## titanium (space group P6/mmm), -1.6% biaxial strain in the (11-20) plane
PBE results
remark: without LO-TO splitting
top zone-centre optical mode: 221 cm^-1

## TiTaSi2 (space group Pmm2)
PET-OMAD-S (machine-learned potential) results
remark: doubtful: it relaxed to a cell whose proportions differ from the given one's by over 8%; without LO-TO splitting
top zone-centre optical mode: 430 cm^-1

## Fe2P-type palladium silicide, at 7.5 GPa
PBEsol results
remark: without LO-TO splitting
top zone-centre optical mode: 393 cm^-1

## ScVH2 (space group Pmmm)
PBE results
remark: without LO-TO splitting
top zone-centre optical mode: 1437 cm^-1

## Ge3Hf3N8 (space group P-6)
PBE results
remark: without LO-TO splitting
top zone-centre optical mode: 839 cm^-1

## hexagonal-diamond germanium (space group P63/mmc), -0.75% uniaxial strain along [11-20]
PET-OMAD-S (machine-learned potential) results
remark: without LO-TO splitting
top zone-centre optical mode: 287 cm^-1
expt.: unstrained Ge (4-layer polytype, P63/mmc): highest zone-centre phonon = 299 cm⁻¹ (powder, Raman)

## Cd3SiO (space group Pm-3m)
PBE results
remark: without LO-TO splitting
top zone-centre optical mode: 315 cm^-1

## BST50 (space group Amm2), +3% biaxial strain in the (001) plane
LDA results
remark: without LO-TO splitting
top zone-centre optical mode: 653 cm^-1

## 1T-hafnium disulfide
r²SCAN+rVV10 results
remark: without LO-TO splitting
top zone-centre optical mode: 335 cm^-1
expt.: highest zone-centre phonon = 337.4 cm⁻¹ (1T, single crystal, 300 K, Raman scattering)

## HgZnSeTe (space group R3m), +1% uniaxial strain along [11-20]
PET-OMAD-S+D3(BJ) (machine-learned potential) results
remark: without LO-TO splitting
top zone-centre optical mode: 218 cm^-1

## NaBiTi2O6 (space group P4mm)
PBE results
remark: without LO-TO splitting
top zone-centre optical mode: 769 cm^-1

## α-tin monoxide, -2% biaxial strain in the (001) plane
LDA results
remark: without LO-TO splitting
top zone-centre optical mode: 508 cm^-1

## Mg4HfSiO8 (space group F-43m)
PBEsol results
remark: without LO-TO splitting
top zone-centre optical mode: 840 cm^-1

## ordered Si0.5Ge0.5 (space group Pm), -2% uniaxial strain along [001]
Tersoff (force field) results
remark: without LO-TO splitting
top zone-centre optical mode: 510 cm^-1
expt.: Si0.5Ge0.5 (diamond-type random alloy, Fd-3m): highest zone-centre phonon = 490 cm⁻¹ (film, 300 K, Raman scattering)

## Si3C (space group P-4m2), +3.6% biaxial strain in the (001) plane
LDA results
remark: without LO-TO splitting
top zone-centre optical mode: 598 cm^-1

## LiNiAl2 (space group Fm-3m), at 2 GPa
LDA results
remark: without LO-TO splitting
top zone-centre optical mode: 506 cm^-1

## Hf2ZrTiO8 (space group P-42m), -1.5% biaxial strain in the (001) plane
PET-OMat-S (machine-learned potential) results
remark: without LO-TO splitting
top zone-centre optical mode: 735 cm^-1

## wurtzite cadmium selenide (space group P63mc)
r2SCAN results
remark: without LO-TO splitting
top zone-centre optical mode: 184 cm^-1

## NaBiPI (space group R3m)
PET-OMat-S (machine-learned potential) results
remark: without LO-TO splitting
top zone-centre optical mode: 262 cm^-1

## InGaPSb (space group R3m)
optB88-vdW results
remark: without LO-TO splitting
top zone-centre optical mode: 311 cm^-1

## Ga4Te2SeS (space group Pm)
MACE-MPA-0 (machine-learned potential) results
remark: without LO-TO splitting
top zone-centre optical mode: 304 cm^-1

## PbHfSi3O9 (space group P-6c2)
MACE-MPA-0 (machine-learned potential) results
remark: without LO-TO splitting
top zone-centre optical mode: 1051 cm^-1

## rock-salt scandium monosulfide
MACE-MPA-0 (machine-learned potential) results
remark: without LO-TO splitting
top zone-centre optical mode: 283 cm^-1

## ordered Ge0.75Si0.25 (space group P-4m2), -2% biaxial strain in the (100) plane
PET-MAD-S 1.6 (machine-learned potential) results
remark: without LO-TO splitting
top zone-centre optical mode: 410 cm^-1